First-principles data

Task: estimate the DFT (r2SCAN) result for the (102) surface of AuHf (space group P4/mmm, no. 123).
Answer: surface energy per unit area 1.7 J m-2

Q: What does r2SCAN+rVV10 give for GaAg2Te3 (space group Cc, no. 9)?
A: The net magnetization is 0.0 μB/atom.

Q: What does r2SCAN+rVV10 give for InO (space group I4/mmm, no. 139)?
A: The κL along a at 300 K (BTE, r2SCAN) is 26.11 W/(m K), the lattice thermal conductivity along the b axis at 300 K (BTE, r2SCAN) is 26.11 W/(m K), the c-axis κ_lat at 300 K from first-principles Boltzmann transport (r²SCAN) is 20.66 W/(m K), the phonon MFP at 50% of cumulative κL at 300 K from the Boltzmann transport equation with r2SCAN is 117.2 nm, the Tr(κL)/3 of the isotopically pure material at 300 K (BTE, r2SCAN functional) is 24.32 W/(m K) and the four-phonon contribution to the total scattering rate of heat-carrying phonons at 300 K (BTE, r2SCAN) is 6.6 %.

Task: estimate the DFT (r2SCAN) result for orthorhombic ZnSb.
Answer: rigidity modulus 35 GPa and elastic modulus 87 GPa
Experimentally, ZnSb (Pbca) has a shear modulus of 32.16 GPa (single crystal, 300 K, Hill average of ultrasonic elastic constants) and a Young's modulus of 80.6 GPa (single crystal, 300 K, Hill average of ultrasonic elastic constants).

Q: What does r2SCAN+rVV10 give for the (010) surface of VNiTe2 (space group Pmna, no. 53)?
A: The surface energy per unit area is 0.2 J m-2.

Task: estimate the r2SCAN+rVV10 result for Cu2ZrSc3 (space group Fd-3m, no. 227).
Answer: ρ 5.08 g cm⁻³, decomposition energy ΔEd (compound minus competing phases) 17 meV/atom, crystal binding energy relative to isolated atoms 4.65 eV atom⁻¹ and N(EF) 0.51 per eV per atom

Q: What does DFT (r2SCAN) give for BaTa8O14 (space group Pbam)?
A: The ρ is 10.49 g cm⁻³, the decomposition energy ΔEd (compound minus competing phases) is -13 meV/atom and the crystal binding energy relative to isolated atoms is 7.42 eV atom⁻¹.

Task: estimate the DFT (r2SCAN) result for the (041) surface of RhHf3O (space group Cmcm, no. 63).
Answer: surface energy per unit area 1.9 J m-2

Task: estimate the DFT (r2SCAN) result for La3PtSi2 (space group Pnma).
Answer: formation energy per atom -0.9 eV atom⁻¹

Task: estimate the r2SCAN+rVV10 result for the (011) surface of SrBa2Sb2 (space group P2_1/c, no. 14).
Answer: surface energy per unit area 0.5 J m-2

Task: estimate the DFT (r2SCAN) result for the (100) surface of AgOF (space group P2_1/c, no. 14).
Answer: VBM depth below vacuum 8.3 eV

Q: What does DFT (r2SCAN) give for Rh6NbZr (space group Fm-3m, no. 225)?
A: The rigidity modulus is 142 GPa and the elastic modulus is 358 GPa.

Q: What does r2SCAN, from the optical spectrum give for rock-salt DySb?
A: The free-carrier plasma frequency ωp is 2.35 eV.

Q: What does DFT (r2SCAN) give for NaB6 (space group Pm-3m, no. 221) (wavelength: 1240, thickness: 10)?
A: The lowest principal plasma energy is 4.98 eV, the ratio of the two largest principal plasma energies (smaller/larger) is 1, the optical transmission window width above the lowest-energy plasmon is 1.38 eV, the reflectance at 1240 nm is 93 %, the −Re(ε)/Im(ε) at a wavelength of 1240 nm is 5.63 and the color coordinate L* is 68.

Task: estimate the hybrid DFT (HSE06) result for BiLuO4 (space group P4/nbm, no. 125).
Answer: cell volume per atom 13 Å³ per atom

Task: estimate the hybrid DFT (HSE06) result for Cd5OSe4 (space group I-4m2, no. 119).
Answer: calculated minimum vertical gap between the valence and conduction bands 1.24 eV

Task: estimate the DFT (r2SCAN) result for the (001) surface of Tl4Mg7La3 (space group C2/m, no. 12).
Answer: work function Φ 3.5 eV

Q: What does r2SCAN+U give for Cr4SmLa3O12 (space group Pm, no. 6)?
A: The frequency of the lowest Γ-point optical mode is 88 cm^-1.

Q: What does r2SCAN0 give for BeZn3Te4 (space group I-42m, no. 121)?
A: The formation energy per atom is -0.7 eV atom⁻¹.

Task: estimate the r2SCAN+rVV10 result for Ga4Au3La (space group P4/mmm, no. 123).
Answer: formation energy per atom -0.5 eV atom⁻¹

Task: estimate the hybrid DFT (HSE06) result for cubic Sr2Si (space group Fm-3m, no. 225).
Answer: calculated band gap 0.8 eV

Task: estimate the DFT (r2SCAN) result for SnK2Sb (space group Pbcm, no. 57) (wavelength: 633, thickness: 10).
Answer: reflectance contrast between polarisations at 633 nm 5 points

Q: What does DFT (r2SCAN) give for the (211) surface of BiNbTi2 (space group P4_2/mmc, no. 131)?
A: The work function Φ is 3.7 eV.

Q: What does DFT (r2SCAN) give for the (101) surface of V2CeO5 (space group Pbam, no. 55)?
A: The surface energy per unit area is 1.2 J m-2.

Task: estimate the hybrid DFT (HSE06) result for SnHgAg2Te4 (space group I-4, no. 82).
Answer: calculated band gap 0.5 eV

Task: estimate the DFT (r2SCAN) result for AlMgCa (space group Cmcm, no. 63).
Answer: mean imaginary relative permittivity ε″ due to interband transitions in the 800–2500 nm range 42.5, average C_abs/V of a small sphere in water (λ = 700–1350 nm) 3.9 μm² per μm³ and average C_abs/V of a small sphere in water (λ = 400–700 nm) 21.0 μm² per μm³

Q: What does r2SCAN+U give for Rb2CrO3 (space group Cmcm)?
A: The maximum local magnetic moment is 1.42 μB, the saturation magnetisation μ_0M_s is 0.00 T and the energy gain of the FM state over the most stable alternative spin configuration is -49 meV per magnetic atom.

Task: estimate the DFT (r2SCAN) result for NdPd2O4 (space group I41/a).
Answer: rigidity modulus 52 GPa and elastic modulus 142 GPa

Task: estimate the DFT (r2SCAN) result for Cd2AgBS4 (space group Pmn2_1, no. 31) (temperature: 300).
Answer: c-axis κ_lat at 300 K from first-principles Boltzmann transport (r²SCAN) 1.51 W/(m K)

Q: What does HSEsol give for defect chalcopyrite ZnGa2Te4 (space group I-4)?
A: The calculated band gap is 1.7 eV.
Experiment gives it a band gap of 1.35 eV (defect chalcopyrite, 298 K, structure assignment uncertain).

Task: estimate the Boltzmann equation in PET-MAD, on a structure that the potential relaxed and DFT didn't result for Lu2O3 (space group C2/m, no. 12) (temperature: 300, grain: 20).
Answer: average lattice thermal conductivity at 300 K for a grain size of 20 nm (BTE, machine-learning potential) 2.29 W/(m K)

Q: What does HSE06, without spin-orbit coupling give for AlZn2O2N (space group Cmc2_1, no. 36)?
A: The calculated energy gap of the photodiode's absorbing layer is 3.31 eV.